At the DFT (PBEsol) level, Cu2CdPb (Fm-3m) shows a C44 of 0.51 GPa, a Hill-averaged Poisson ratio of 0.495, a polycrystalline longitudinal elastic wave velocity vl of 2.800 km/s, a transverse elastic wave velocity in the polycrystal of 0.264 km/s and a θD^el of 34.51 K.
At the SevenNet-0 (machine-learned potential) level, tetragonal BaIn2SiGe (I4mm) shows a C44 of 3.62 GPa, a Hill-averaged Poisson ratio of 0.420, a polycrystalline longitudinal elastic wave velocity vl of 2.878 km/s, a transverse elastic wave velocity in the polycrystal of 1.069 km/s and a θD^el of 120.2 K.
As measured, Te (P3121) has a C44 of 30.94 GPa (single crystal), a Poisson's ratio of 0.33 (hexagonal), a longitudinal speed of sound of 2610 m/s, a transverse speed of sound of 1.41 km/s (polycrystal, 98% dense, ultrasonic pulse-echo) and a Debye temperature of 152 K (calorimetric, limit T to 0 K). At the PET-MAD-S 1.6+D3(BJ) (machine-learned potential) level, trigonal Te (P3121) shows a C44 of 27.64 GPa, a Hill-averaged Poisson ratio of 0.312, a polycrystalline longitudinal elastic wave velocity vl of 2.377 km/s, a transverse elastic wave velocity in the polycrystal of 1.243 km/s and a θD^el of 126.7 K.
According to GFN1-xTB (tight binding), rhombohedral Sn2GeSi7 (R3m) has a C44 of 25.05 GPa, a Hill-averaged Poisson ratio of 0.321, a calculated Vickers hardness (empirical relation) of 4.355 GPa, a polycrystalline longitudinal elastic wave velocity vl of 5.591 km/s, a transverse elastic wave velocity in the polycrystal of 2.871 km/s and a θD^el of 331.7 K.
According to PET-OMat-S (machine-learned potential), rhombohedral BiRuO3 (R3c) has a C44 of 71.75 GPa, a Hill-averaged Poisson ratio of 0.333, a polycrystalline longitudinal elastic wave velocity vl of 4.744 km/s, a transverse elastic wave velocity in the polycrystal of 2.371 km/s and a θD^el of 342.6 K.
According to PET-MAD-S 1.6 (machine-learned potential), tetragonal TaAs2 (I4/mmm) has a C44 of 80.94 GPa, a Hill-averaged Poisson ratio of 0.208, a polycrystalline longitudinal elastic wave velocity vl of 4.793 km/s, a transverse elastic wave velocity in the polycrystal of 2.912 km/s and a θD^el of 374.9 K.
At the rigid-ion Morse (force field) level, tetragonal CuAlO2 (I-42d) shows a C44 of 92.20 GPa.
According to DFT (PBEsol), cubic RbPbBr3 (Pm-3m) has a C44 of 3.24 GPa and a Hill-averaged Poisson ratio of 0.333.
According to DFT (PBEsol), trigonal CdHgSSe (P3m1) (remark: doubtful) has a C44 of 12.36 GPa, a Hill-averaged Poisson ratio of 0.378, a polycrystalline longitudinal elastic wave velocity vl of 3.380 km/s, a transverse elastic wave velocity in the polycrystal of 1.495 km/s and a θD^el of 167.7 K.
At the SevenNet-0 (machine-learned potential) level, rhombohedral NaCrTe2 (R-3m) shows a C44 of 16.51 GPa, a Hill-averaged Poisson ratio of 0.291, a polycrystalline longitudinal elastic wave velocity vl of 3.274 km/s, a transverse elastic wave velocity in the polycrystal of 1.777 km/s and a θD^el of 197.7 K.
According to MACE-MPA-0 (machine-learned potential), trigonal Ga2AlN3 (P3m1) has a C44 of 87.46 GPa.
At the PET-OMat-S (machine-learned potential) level, tetragonal CoRhNiAl3 (P4mm) shows a C44 of 116.6 GPa, a Hill-averaged Poisson ratio of 0.294, a polycrystalline longitudinal elastic wave velocity vl of 6.458 km/s, a transverse elastic wave velocity in the polycrystal of 3.489 km/s and a θD^el of 500.6 K.
Experimentally, unstrained AlN (P63mc) has a C44 of 118 GPa, a Poisson's ratio of 0.234 (polycrystal, ultrasonic), a longitudinal speed of sound of 10500 m/s (ceramic), a transverse speed of sound of 6.27 km/s (ceramic, hot pressed, 1% porosity) and a Debye temperature of 1150 K (298 K). According to PET-OMAD-S (machine-learned potential), wurtzite AlN (P63mc) (on the lattice of GaN) has a C44 of 101.3 GPa, a Hill-averaged Poisson ratio of 0.183, a polycrystalline longitudinal elastic wave velocity vl of 9.858 km/s, a transverse elastic wave velocity in the polycrystal of 6.138 km/s and a θD^el of 895.2 K.
At the DFT-LDA level, rhombohedral Zn2N (R-3m) shows a C44 of 1.10 GPa.
At the DFT (PBEsol) level, TiNiSb (F-43m) shows a C44 of 63.66 GPa, a Hill-averaged Poisson ratio of 0.304, a polycrystalline longitudinal elastic wave velocity vl of 5.525 km/s, a transverse elastic wave velocity in the polycrystal of 2.931 km/s and a θD^el of 380.2 K.
At the PET-OMat-S (machine-learned potential) level, MnFe2Pd4Ni5 (P4mm) shows a C44 of 111.0 GPa, a Hill-averaged Poisson ratio of 0.234, a polycrystalline longitudinal elastic wave velocity vl of 4.898 km/s, a transverse elastic wave velocity in the polycrystal of 2.887 km/s and a θD^el of 407.3 K.
According to PET-OMat-S (machine-learned potential), LaMn4In8 (I4/mmm) has a C44 of 46.53 GPa, a Hill-averaged Poisson ratio of 0.372, a polycrystalline longitudinal elastic wave velocity vl of 5.176 km/s, a transverse elastic wave velocity in the polycrystal of 2.335 km/s and a θD^el of 292.3 K.
According to PET-OMat-S (machine-learned potential), tetragonal PtCoB2 (I-4m2) has a C44 of 21.82 GPa, a Hill-averaged Poisson ratio of 0.429, a polycrystalline longitudinal elastic wave velocity vl of 5.253 km/s, a transverse elastic wave velocity in the polycrystal of 1.848 km/s and a θD^el of 296.2 K.
According to r2SCAN meta-GGA, Sn2SbBr (P-6m2) (on the lattice of Sn2SbCl) (remark: doubtful: differences from other cells or methods may come from unequal k-meshes, smearings or other settings) has a C44 of 26.94 GPa.
According to SevenNet-l3i5 (machine-learned potential), tetragonal Pb2NbRuO6 (P4/mmm) has a C44 of 48.50 GPa.
According to DFT (PBEsol), LiInTe2 (P3m1) (remark: doubtful) has a C44 of 6.30 GPa, a Hill-averaged Poisson ratio of 0.344, a polycrystalline longitudinal elastic wave velocity vl of 2.701 km/s, a transverse elastic wave velocity in the polycrystal of 1.316 km/s and a θD^el of 138.7 K.
At the SevenNet-l3i5 (machine-learned potential) level, trigonal TaAlN2 (P-3m1) shows a C44 of 121.3 GPa, a Hill-averaged Poisson ratio of 0.251, a polycrystalline longitudinal elastic wave velocity vl of 7.131 km/s, a transverse elastic wave velocity in the polycrystal of 4.110 km/s and a θD^el of 635.7 K.
At the MACE-MPA-0+D3(BJ) (machine-learned potential) level, HgZnTe2 (R3m) shows a C44 of 13.23 GPa, a Hill-averaged Poisson ratio of 0.347, a polycrystalline longitudinal elastic wave velocity vl of 3.120 km/s, a transverse elastic wave velocity in the polycrystal of 1.509 km/s and a θD^el of 159.3 K.
According to DFT (PBE), rock-salt YSe (Fm-3m) has a C44 of 12.49 GPa.
At the MACE-MPA-0 (machine-learned potential) level, trigonal EuZn2PAs (P3m1) shows a C44 of 28.31 GPa, a Hill-averaged Poisson ratio of 0.278, a polycrystalline longitudinal elastic wave velocity vl of 4.138 km/s, a transverse elastic wave velocity in the polycrystal of 2.294 km/s and a θD^el of 276.0 K.
Experiment gives MgAg (Pm-3m) a C44 of 47.5 GPa (at 300 K, by ultrasonic pulse-echo, on a single crystal). According to DFT-LDA, B2 MgAg (Pm-3m) has a C44 of 60.20 GPa, a Hill-averaged Poisson ratio of 0.318, a polycrystalline longitudinal elastic wave velocity vl of 4.441 km/s, a transverse elastic wave velocity in the polycrystal of 2.296 km/s and a θD^el of 297.7 K.
At the PET-OMAD-S (machine-learned potential) level, rhombohedral ZrTaV2N4 (R-3m) shows a C44 of 182.2 GPa, a Hill-averaged Poisson ratio of 0.333, a polycrystalline longitudinal elastic wave velocity vl of 6.787 km/s, a transverse elastic wave velocity in the polycrystal of 3.394 km/s and a θD^el of 530.0 K.
According to PET-MAD-S 1.6 (machine-learned potential), Ga2CS (R3m) has a C44 of 39.41 GPa.
At the PET-OMAD-S (machine-learned potential) level, rhombohedral Ti2NbN2 (R3m) shows a C44 of 76.67 GPa, a Hill-averaged Poisson ratio of 0.318, a polycrystalline longitudinal elastic wave velocity vl of 7.304 km/s, a transverse elastic wave velocity in the polycrystal of 3.771 km/s and a θD^el of 560.1 K.
At the PET-OMat-S (machine-learned potential) level, tetragonal InAlN2 (P-4m2) shows a C44 of 108.8 GPa, a Hill-averaged Poisson ratio of 0.276, a calculated Vickers hardness (empirical relation) of 12.14 GPa, a polycrystalline longitudinal elastic wave velocity vl of 6.948 km/s, a transverse elastic wave velocity in the polycrystal of 3.868 km/s and a θD^el of 543.7 K.
At the PET-MAD-S 1.6+D3(BJ) (machine-learned potential) level, trigonal Al4TeSe2S (P3m1) shows a C44 of 9.56 GPa.
At the PET-OMAD-S (machine-learned potential) level, trigonal Al3As2Sb (P3m1) shows a C44 of 29.96 GPa, a Hill-averaged Poisson ratio of 0.271, a calculated Vickers hardness (empirical relation) of 4.944 GPa, a polycrystalline longitudinal elastic wave velocity vl of 5.154 km/s, a transverse elastic wave velocity in the polycrystal of 2.889 km/s and a θD^el of 327.9 K.